Calculated properties

[mBEEF] monoclinic MgCu2SiSeTe3 (Cm), with the lattice vectors of MgCu2SiSTe3: theoretical minimum direct band gap = 1.324 eV
[DFT (r2SCAN)] tetragonal Li6S2Se (I4/mmm), biaxial ε_∥ = +1.5%, (001) plane: V/N = 16.5 A^3/atom
[BLYP] stannite Cu2CdSnSe4 (I-42m): V/N = 27.6 A^3/atom; vs experiment: volume = 24.26 Å³/atom (diffraction)
[PET-OMat-S (machine-learned potential)] rhombohedral Au2SnSb (R-3m), biaxial ε_∥ = -0.75%, (11-20) plane: strain energy per atom = 0.715 meV atom⁻¹, average of the two in-plane principal stresses (tension taken as positive) = -0.655 GPa
[HISS] orthorhombic NbTi3N4 (Pmmm): theoretical E_g = 0.00 eV
[SevenNet-l3i5 (machine-learned potential)] scheelite-type LuVO4 (I41/a), at 5 GPa: V/N = 11.2 A^3/atom; vs experiment: LuVO4 (I41/amd) at ambient pressure: volume = 12.80 Å³/atom (298 K, diffraction)
[mBJ] rhombohedral Al4NP2As (R3m): hole effective mass (harmonic mean over directions) = 0.382 m_e
[PBEsol0] tetragonal Cu2CdCl4 (P-42m), with the lattice vectors of Cu2ZnCl4: theoretical minimum direct band gap = 3.234 eV
[hybrid DFT (HSE06)] monoclinic Cr2Ta2C3 (C2/m) (remark: without LO-TO splitting): top zone-centre optical mode = 771 cm⁻¹
[hybrid DFT (HSE06)] AuPO4 (I-4): theoretical minimum direct band gap = 3.684 eV
[hybrid DFT (HSE06)] tetragonal TiRuPtAl (P4mm): mean density of states in a window of roughly ±0.2 eV centred on E_F = 0.248 states/eV per atom, avg. Fermi velocity v_F = 5.977 10⁵ m/s
[hybrid DFT (HSE06)] tetragonal CsNaS (P4/nmm): formation energy per atom = -1.15 eV atom⁻¹
[hybrid DFT (HSE06)] cubic K3SH (Pm-3m): V/N = 26.0 A^3/atom
[hybrid DFT (HSE06)] rhombohedral Mg2Zn3O5 (R3m): formation energy per atom = -1.99 eV atom⁻¹
[DFT (r2SCAN)] hexagonal MnAl5 (P-62m), biaxial ε_∥ = +0.5%, (0001) plane: lowest Γ-point phonon frequency excluding acoustic modes (imaginary reported as negative) = 181.3 cm⁻¹
[DFT-LDA] MnAu5 (Cmmm), on the lattice of MnPd5: mean density of states in a window of roughly ±0.2 eV centred on E_F = 0.458 states/eV per atom, degree of spin polarisation around E_F = -35.06 %, maximum local spin moment = 3.651 μB
[r2SCAN+D3(BJ)] tetragonal CdHgZn2Te4 (I-4): effective mass of electrons = 0.08 m_e
[DFT (PBEsol)] orthorhombic Fe6InPb5 (Imm2): bulk elastic modulus = 88 GPa
[DFT-LDA] TaAu2Cu (P4mm): V/N = 15.4 A^3/atom
[hybrid DFT (HSE06)] Cs2SnCl4IBr (I4mm): density = 3.649 g cm⁻³, mean distance to the closest neighbouring atom = 2.830 angstrom, a-axis lattice constant = 7.921 angstrom, lattice constant c = 10.64 angstrom, average nearest-neighbor distance for bromine atoms = 2.599 angstrom, average nearest-neighbor distance for iodine atoms = 2.821 angstrom
[Stillinger-Weber (force field)] monoclinic Zn2HgSe2Te (Cm), applied [100]–[010] shear of +0.75% (remark: without LO-TO splitting): top zone-centre optical mode = 320 cm⁻¹
[DFT (PBEsol)] AgAl5 (P2/m) (remark: without LO-TO splitting): top zone-centre optical mode = 322 cm⁻¹
[DFT (r2SCAN)] tetragonal Cs2PbCl2At2 (I4/mmm): lowest Γ-point phonon frequency excluding acoustic modes (imaginary reported as negative) = 21.68 cm⁻¹, mean clamped-ion dielectric constant = 3.669, directionally averaged long-wavelength refractive index = 1.915
[DFT (PBEsol)] trigonal LaY2Cd3 (P-3m1): formation energy per atom = -0.34 eV atom⁻¹
[hybrid DFT (HSE06)] orthorhombic Rb3KCu4O4 (Imm2): theoretical E_g = 2.46 eV
[DFT (PBEsol)] Sn3SiGe4 (R3m): mean density of states in a window of roughly ±0.2 eV centred on E_F = 0.147 states/eV per atom
[hybrid DFT (HSE06)] monoclinic Al2BiSbTe4 (P2/m) (remark: without LO-TO splitting): top zone-centre optical mode = 247 cm⁻¹
[hybrid DFT (HSE06)] Zn4Hg3S6Se (R3m), at 1 GPa: theoretical E_g = 0.84 eV
[optB88-vdW] hexagonal Co2Ir (P-6m2) (remark: not the ground state): theoretical E_g = 0.00 eV
[GFN1-xTB (tight binding)] B7N4P3 (I-4m2): V/N = 8.3 A^3/atom
[DFT (r2SCAN)] rhombohedral In2Al3As3P2 (R3m): lowest Γ-point phonon frequency excluding acoustic modes (imaginary reported as negative) = 43.39 cm⁻¹
[DFT (PBEsol)] monoclinic CaPb4Se2S3 (C2/m): transverse sound velocity v_t of the polycrystalline aggregate = 2.086 km s⁻¹, Debye characteristic temperature from elastic data = 232.6 K